Simulation summary

compound; space group; case; lab value; theory; remark; volume [Å³ per atom]
PtIrGe₂; Pmc2₁; -; -; r2SCAN+rVV10; -; 15.8
Na2AcYS4; P2/m; at 1.5 GPa; -; PET-MAD-S 1.6 (machine-learned potential); -; 24.0
Ta₂C (tantalum hemicarbide); R3̄m; -; Ta2C (P-3m1): volume = 13.77 Å³/atom (293 K, diffraction); LDA; -; 13.4
ZrPdGe; P6̄m2; -; -; SCAN+rVV10; -; 16.9
Na₃Sc₂AlSb₃H₃; R3; -; -; HISS+SOC; -; 22.4
CsRbNa₂Ti₂O₆; Amm2; +1.2% [100] uniaxial strain; -; r²SCAN; -; 15.4
SnSi₆C; Pm; (100)-plane biaxial strain: -2.25%; -; SOGGA; -; 17.5
ordered Mg₀.₂₅Cd₀.₇₅Te; Amm2; -; -; r2SCAN+SOC; -; 34.9
Nb₅Mo; Cmmm; -; -; HSE06; -; 17.4
Ca4SSe3; Cmmm; -3.6% biaxial strain in the (001) plane; -; r²SCAN; -; 24.1
LaZnSi; P4/nmm; -; -; revTPSS; -; 21.8
ScInNb₂S₈; P2; -; -; optB88-vdW; -; 21.5
Ba2Ag2SeTeF2; P4mm; +3% biaxial strain in the (100) plane; -; r²SCAN; -; 24.7
PdAuIn₂; Fm3̄m; -; -; LDA; -; 17.7
Zr₅Te; C2/m; -; -; HSE06; doubtful: it relaxed to a cell whose proportions differ from the given one's by over 8%; 22.9
KAuC₂; P4/mmm; -; -; PBEsol; -; 23.1
wurtzite boron phosphide; -; -; BP (F-43m): volume = 11.77 Å³/atom (diffraction); GFN1-xTB (tight binding); -; 12.0
In₂SnTeO₈; Cmmm; under 2 GPa pressure; -; SCAN+rVV10; -; 12.2
Sc3CoIn2; P4/mmm; -; -; MACE-MPA-0 (machine-learned potential); -; 20.1
V₃CrB₂; Fmm2; -; -; PET-OMat-S (machine-learned potential); -; 10.3
ordered In₀.₇₅Ga₀.₂₅P; R3m; -; -; GFN1-xTB (tight binding); -; 25.3
PtGe₂ (platinum digermanide); Fm3̄m; -; PtGe2 (Pnnm): volume = 17.39 Å³/atom (diffraction); rMS-RPBEl; -; 18.1
1T-platinum disulfide; -; under 3 GPa pressure; PtS2 (P-3m1) at ambient pressure: volume = 18.26 Å³/atom (diffraction); PET-OMat-S+D3(BJ) (machine-learned potential); -; 16.5
Ca2IrZnC; P4/mmm; -; -; SOGGA; -; 19.2
Cd₃PCl₃; Pm; -; Cd3PCl3 (P-3m1): volume = 25.71 Å³/atom (diffraction); r²SCAN; -; 30.4
Cd₅S₃SeTe; Imm2; -; -; r²SCAN; -; 27.9
SrHfSb; I4/mmm; -; -; r²SCAN; -; 29.3
C2Br4S2; P21/c; -; -; PET-MAD-S 1.6+D3(BJ) (machine-learned potential); doubtful: it relaxed to a cell whose proportions differ from the given one's by over 8%; 25.2
NbAu; P2₁/m; -; -; PBEsol; -; 17.2
TlBiO₄; Cmmm; -; -; r²SCAN; doubtful: the cells may differ in a second way, such as a distortion that only some of them made, so their differences needn't come from the stated change; 14.3
Ru (ruthenium); R3̄m; -; Ru (P63/mmc): volume = 13.55 Å³/atom (diffraction); r²SCAN; -; 13.5
ZrNI (zirconium nitride iodide); P4/nmm; -; -; r2SCAN+D3(BJ); -; 22.0